Computed values

## rock-salt magnesium oxide, H_i–H_i complex, charge +1, spin 1/2, about D2h symmetry, nucleus: H with 1 O at 1.11 Å, 1 H at 1.27 Å and 2 Mg at 1.91 Å, part of the defect, 1.11 Å from the atom with the most spin, mean of 2 alike
PBEsol on HSE06 geometries results
remark: this charge is never the stable one
isotropic hyperfine constant a of the ¹H nucleus: 146 MHz
electron–nuclear dipolar coupling A_dip of ¹H (A∥ = A_iso + 2A_dip): 38.3 MHz
site spin magnetisation (Voronoi-cell integration): 0.198 electrons

## LuAu3 (Pmmn), r2SCAN structure, axes a < c < b
HSE06 results
ballistic conductance per unit area across the (111) plane: 0.538 ×10¹⁵ S/m²

## gaseous 2,4-dimethyl-1,3-pentadiene (Hdmpd), C atom (bonded to 3 C; the lower in binding energy of 2 such), free gas-phase molecule
r2SCAN+rVV10 results
shortest C–C bond length: 1.34 Å
longest C–C bond length: 1.50 Å

## hexagonal ruthenium (P63/mmc, hexagonal), [1-100]-oriented open step edge on the (0001) face, unreconstructed monatomic steps, vicinal (11-26) surface, terrace width 4.0 Å, averaged over the two alternating steps and over Ru atoms with coordination number 10 (cutoff 3.15 Å)
PBEsol results
z − z_bulk (z along the outward normal of the vicinal surface): -0.01 Å
average bond length change relative to bulk: -0.8 %
centre of gravity of the occupied d states referenced to the Fermi energy: -2.96 eV

## antipolar orthorhombic (Pbca) HfO2 with La on 12.5% of the cation sites and Nb on 12.5% of the cation sites, stress-free, one quasi-random Hf24La4Nb4O64 cell
r2SCAN+rVV10 results
mean Bader net atomic charge on lanthanum: 2.14 e
mean Bader net atomic charge on hafnium: 2.73 e
mean Bader net atomic charge on niobium: 2.86 e
mean Bader net atomic charge on oxygen: -1.33 e

## Heusler Ni2TaGa
r2SCAN results
remark: the lattice has imaginary phonons at 295 K in one or more functionals
unit-cell edge length a: 5.923 Å
experiment: a = 5.933 Å (diffraction)

## monoclinic BiSbTe3 (P2/m, monoclinic), Ta_Bi, atomically ordered alloy, each species in equilibrium with its pure elemental phase
r2SCAN+rVV10 with HSE06 band edges results
remark: an unsure finite-size correction; not checked against measurements
formation energy for EF in the middle of the band gap: 0.47 eV
equilibrium charge state for a mid-gap Fermi level: 2 e

## W (Im-3m), Co on W's site next to a vacancy of W, in the lowest form on its migration path
RPBE results
remark: the same calculation in PBEsol missed its lab check
lowest principal elastic dipole moment (positive sign: defect expands the lattice): -16.6 eV
middle principal value of the elastic dipole tensor Pij (positive = expands the crystal): -16.6 eV
largest principal value of the elastic dipole tensor (positive for lattice expansion): -16.3 eV

## amorphous In-Zn oxide (In:Zn = 2:1), In atom (with a share of the trapped electrons; neighbours O at 2.16, 2.17, 2.31 and 2.36 Å; nearest metal In at 3.04 Å; 2.89 Å from the defect) at interstitial H (charge -1; as a hydroxyl; nearest metals In at 2.3 Å, Zn at 2.3 Å, In at 2.4 Å, In at 2.5 Å and In at 2.9 Å)
r2SCAN results
remark: a learned potential made the glass; it may ionize in a larger cell; metals trap two of the electrons, and in HSE06 such forms are almost never as stable as charge +1; includes a lasting rearrangement of the glass
number of s electrons gained within the atom's sphere on introducing the defect: 0.11

## clean m-ZrO2(001), surface O atom (bonded to 2 Zr; 0.2 Å below the surface's top heavy atom; one of 8 alike)
HSE06 ΔSCF on r2SCAN+rVV10 geometries results
remark: its lab check passed, but had no case like this; the surface is metastable, as it has a lower form
O 1s ionization potential (IP, relative to vacuum, aligned to one experimental line): 534.85 eV
ΔBE(O 1s) vs. the substrate peak: -0.83 eV

## reaction HCl + Ge(OH)3(OGe(OH)3) → GeCl(OH)3 + Ge(OH)4 in aqueous solution, undissociated solutes at 1 mol L⁻¹ in pure water, no explicit solvent molecules
ωB97M-V/C-PCM//B3LYP-D4 results
remark: checked against only a few measurements
ΔG_rxn at 25 °C: -25.5 kJ mol⁻¹

## wurtzite AlN with Zn on 4.17% of the cation sites and O on 4.17% of the anion sites, fully relaxed Al46Zn2N46O2 supercell, one special quasi-random structure
r2SCAN+rVV10 results
crystal volume per cation-sublattice site: 20.84 Å3
c/a: 1.603
mean u parameter: 0.3810